PBEsol gives C54 titanium digermanide in Fddd a V/N of 15 Å3/atom. In experiments on it, the volume is 15.97 Å³/atom (diffraction). PBEsol predicts that tetragonal CaIr2In2 in I4/mmm (starting from orthorhombic Fmmm) has a density of states within about 0.2 eV of the Fermi energy of 0.439 states/eV per atom.